## alpha-Al
LDA results
D(E) averaged from about 0.2 eV below to about 0.2 eV above EF: 0.380 states/eV per atom
average Fermi velocity: 14.97 10⁵ m/s
direction-averaged Drude plasma frequency: 12.55 eV
bulk resistivity × MFP, directional mean: 4.946 10⁻¹⁶ Ω m²
lab value: plasma energy = 15.3 eV (Drude fit to optical data), product of resistivity and mean free path = 7.6 10⁻¹⁶ Ω m² (single crystal, by Fuchs' model, residual resistivity against thickness)

## ZrIrCoAl (space group No. 216), under biaxial strain of +1.2% in the (001) plane
vdW-DF-cx results
D(E) averaged from about 0.2 eV below to about 0.2 eV above EF: 0.403 states/eV per atom
average Fermi velocity: 3.501 10⁵ m/s
near-EF spin polarization: 51.80 %
maximum local spin moment: 0.950 μ_B
strain energy: 3.287 meV/atom
mean in-plane stress (negative in compression): 2.979 GPa

## CuAgB2S2Se2 (space group No. 5)
r2SCAN+D4 results
directional harmonic mean hole mass ⟨1/mh*⟩⁻¹: 0.793 m0
Γ-point frequency of the computational cell's topmost phonon branch: 648.2 cm-1
energy of mixing ΔE_mix (reference states: CuBSSe and AgBSSe, both in space group I212121): 32.16 meV/atom

## Y2ScZrP4 (space group No. 10)
r²SCAN results
electron-phonon coupling constant λ: 0.215
electronic mean free path ℓ at room temperature: 14.15 nm

## CaSeO4 (space group No. 82)
PBEsol results
conduction-band effective mass: 0.93 m0

## CsKNa2Te2 (space group P-3m1)
PBEsol+D3(BJ) results
heat of formation: -1.0 eV per atom

## Ca2Ge4AsP3 (space group No. 6)
rVV10 results
heat of formation: -0.5 eV per atom

## TiCr2CN2 (space group No. 156)
BEEF-vdW results
near-EF spin polarization: -25.84 %
maximum local spin moment: 0.298 μ_B

## CdHgZn2Te3Se (space group No. 8)
PBEsol results
bulk modulus K: 47 GPa

## Ti3Te (space group No. 221)
HSE06 results
remark: doubtful: it includes the strain energy of another functional's geometry
energy per atom referenced to the Pm-3n structure: 12.30 meV/atom

## AgZnVO4 (space group I-4)
HISS results
bulk modulus K: 62 GPa

## YInSe2 (space group R-3m)
HSE06 results
theoretical lowest direct band-gap energy E_dir: 2.114 eV

## La2ZnTiO6 (space group No. 148)
r2SCAN+D3(BJ)-ATM results
V/N: 12 Å^3/atom
lab value: La2ZnTiO6 (P21/c): volume = 12.33 Å³/atom (diffraction)

## YAlGa (space group No. 187), at the lattice parameters of YAlSi
LDA results
theoretical band-gap energy: 0.0 eV

## Hf2PdAu (space group Fm-3m)
HSE12s results
theoretical band-gap energy: 0.0 eV

## BaSr3S4 (space group No. 123)
LDA results
heat of formation: -2.3 eV per atom

## NiLa3O (space group No. 221)
SG4 results
remark: without LO-TO splitting
highest phonon wavenumber at q = 0 (without LO–TO splitting): 411 cm-1

## MgTaPd6 (space group P4/mmm)
r²SCAN results
heat of formation: -0.6 eV per atom

## InNiF6 (space group No. 148), +1.5% uniaxial deformation along [0001]
r²SCAN results
maximum local spin moment: 2.247 μ_B
strain energy: 0.565 meV/atom
stress along the uniaxial loading direction (positive for tension): 0.972 GPa

## Al5AsSb4 (space group No. 44)
mBJ results
directional harmonic mean hole mass ⟨1/mh*⟩⁻¹: 0.359 m0

## InScAl6N8 (space group No. 156)
PBEsol results
V/N: 11 Å^3/atom

## Al2B3N5 (space group No. 44)
r²SCAN results
lowest zone-center optical phonon frequency (negative if imaginary): 255.4 cm-1
isotropic average of the lattice thermal conductivity tensor at room temperature: 93.98 W m⁻¹ K⁻¹
average κL at room temperature (isotopically pure): 97.69 W m⁻¹ K⁻¹

## Fr5CuO2Te (space group No. 123), under biaxial strain of -1% in the (110) plane
HSE06 results
lowest zone-center optical phonon frequency (negative if imaginary): 24.90 cm-1

## BaPtZnIn (space group No. 160)
r²SCAN results
heat of formation: -0.6 eV per atom

## TiV3C4 (space group No. 221)
r2SCAN-L results
D(E) averaged from about 0.4 eV below to about 0.4 eV above EF: 0.520 states/eV per atom
energy of mixing ΔE_mix (reference states: TiC and VC, both in space group Fm-3m): 11.07 meV/atom

## rhombohedral BaTiO3 (space group R3m), +1.5% uniaxial strain along [11-20]
PBEsol results
remark: without LO-TO splitting
highest phonon wavenumber at q = 0 (without LO–TO splitting): 521 cm-1
lab value: unstrained BaTiO3 (R3m): highest zone-centre phonon = 522 cm⁻¹ (single crystal, Raman scattering)

## Mo3S5Te (space group No. 8)
HSE06+D3(BJ) results
V/N: 18 Å^3/atom

## Sc3PTe2 (space group No. 139)
HSE06 results
bulk modulus K: 65 GPa

## CsIrSe2 (space group P63/mmc), on the lattice of CsIrS2
PBEsol results
remark: without LO-TO splitting
highest phonon wavenumber at q = 0 (without LO–TO splitting): 256 cm-1

## eta-Hf3N2 (space group No. 166)
PBEsol results
remark: without LO-TO splitting
highest phonon wavenumber at q = 0 (without LO–TO splitting): 507 cm-1

## Sc2Se3 (space group No. 62), +4.5% equibiaxial strain in (001), other strain components zero
HSE06 results
lowest zone-center optical phonon frequency (negative if imaginary): 20.42 cm-1

## PbSi7 (space group Cm)
PET-OMat-S (machine-learned potential) results
V/N: 22 Å^3/atom